Calculations on Co2NiSi2 (R3m, rhombohedral) with r2SCAN yield an enthalpy of formation of -0.32 eV/atom.

Calculations on MgAl2O4 (R3m, rhombohedral) (-3.6% uniaxial strain along [11-20]) with LDA yield a theoretical electronic band gap of 4.74 eV.

With mBJ, we obtain for NaBa2O6At (Fm-3m, cubic) (remark: doubtful) a hole effective mass (harmonic mean over directions) of 2.273 m_e.

With HSE06, we obtain for CuFeBr2I2 (P1, triclinic) (-1% biaxial strain in the (001) plane) a d_max from Cu to its first coordination shell of 2.609 Å and a strain along the (001) plane normal of 0.743 %.

Calculations on HfS3 (P2_1/m, monoclinic) (+0.5% uniaxial strain along [010]) with HSE06+D3 yield a theoretical electronic band gap of 1.96 eV. When unstrained HfS3 (ZrSe3 type, P21/m) is measured, the optical gap is 1.95 eV (diffuse reflectance spectroscopy).

Calculations on WNb2 (P-1, triclinic) with r2SCAN yield a density of 11.93 g/cm3, a ⟨d_NN⟩ of 2.768 Å, an a-axis lattice constant of 2.819 Å, a unit cell dimension b of 5.396 Å, a unit cell dimension c of 7.059 Å and an average Nb-site bond length (8 nearest neighbors) of 2.819 Å.

Calculations on CoRh2Pd2 (I4/mmm, tetragonal) with r2SCAN yield a DOS within ~0.2 eV of E_F of 0.992 states/eV per atom, a spin polarization near the Fermi level of -43.25 % and a largest atomic spin magnetic moment of 2.213 Bohr magnetons.

With rSCAN, we obtain for an atomically thin sheet of PbI2 (+0.5% biaxial strain in its plane) a CBM effective mass of 0.28 m_e.

Calculations on SrCaV2O7 (C2, monoclinic) with HSE06 yield a density of 3.314 g/cm3, a ⟨d_NN⟩ of 1.818 Å, an a-axis lattice constant of 7.433 Å, a unit cell dimension b of 9.488 Å, a unit cell dimension c of 4.959 Å and a conventional unit cell angle β of 101.8 degrees.

Calculations on cubic Hf3N4 (+1.5% biaxial strain in the (110) plane) with rMS-RPBEl yield a theoretical electronic band gap of 1.06 eV. As measured, unstrained Hf3N4 (I-43d) has a band gap of 1.8 eV (at an unstated temperature, by x-ray absorption and emission).

With r2SCAN, we obtain for CdPtSi (Pnma, orthorhombic) a density of 11.00 g/cm3, a ⟨d_NN⟩ of 2.563 Å, an a-axis lattice constant of 6.646 Å, a unit cell dimension b of 3.872 Å, a unit cell dimension c of 7.877 Å and an average Cd-site bond length (16 nearest neighbors) of 3.150 Å.

Calculations on Sn2P2O7 (P2_1/c, monoclinic) (on the lattice of Cu2P2O7) with HSE06 yield a theoretical electronic band gap of 3.11 eV.

With SOGGA, we obtain for B1 YN (-0.8% biaxial strain in the (110) plane) a strain energy of 2.284 meV/atom and an average in-plane normal stress (+ tensile, − compressive) of -3.139 GPa.

With PBEsol, we obtain for Nb3Cr8Zn (P3m1, trigonal) a density of 7.976 g/cm3, a ⟨d_NN⟩ of 2.519 Å, an a-axis lattice constant of 4.827 Å, a unit cell dimension c of 7.841 Å and a mean first-shell distance ⟨R⟩ for the Cr site of 2.606 Å.

With PBEsol, we obtain for Ga2SiSe (I-42d, tetragonal) a hole effective mass (harmonic mean over directions) of 0.169 m_e, a Voigt–Reuss–Hill shear modulus of 34.32 GPa, a Young's modulus (Voigt–Reuss–Hill average) of 86.92 GPa, a C11 of 92.21 GPa and a C12 of 48.74 GPa.

Calculations on Sr2AuP (R3m, rhombohedral) (on the lattice of Ba2AuP) with r2SCAN yield a bulk modulus B_0 of 16 GPa.

Calculations on HfZrSe10 (Amm2) (-2.4% biaxial strain in the (001) plane) with r2SCAN+D3(BJ) yield a strain energy of 12.62 meV/atom and an average in-plane normal stress (+ tensile, − compressive) of -3.376 GPa.

With PBEsol, we obtain for V7Sn (I4/mmm, tetragonal) a volume of 13.9 Å³/atom.

With PBEsol, we obtain for Ba5In (P4/mmm, tetragonal) (+2% uniaxial strain along [100], other dimensions held) a DOS within ~0.2 eV of E_F of 1.521 states/eV per atom, a strain energy of 1.480 meV/atom and a uniaxial stress (+ tensile, − compressive) of 0.494 GPa.

Calculations on NbAu2 (P6/mmm, hexagonal) with MACE-MPA-0 (machine-learned potential) yield a volume of 17.5 Å³/atom. In the lab, it shows a volume of 16.89 Å³/atom (diffraction).

Calculations on TiBi2FeO6 (R-3, rhombohedral) with r2SCAN yield a largest atomic spin magnetic moment of 3.656 Bohr magnetons.

With r2SCAN, we obtain for MgGa2GeO6 (R-3) a median energy of optical excitations of 11.09 eV.

Calculations on PbSnSeTe (P6_3mc, hexagonal) with LDA yield a theoretical smallest valence-to-conduction band gap at the same k-point of 0.587 eV.

With mTASK, we obtain for TiTaNiCu2 (P4/nmm, tetragonal) (-3.6% biaxial strain in the (110) plane, other dimensions held) a DOS within ~0.2 eV of E_F of 0.431 states/eV per atom.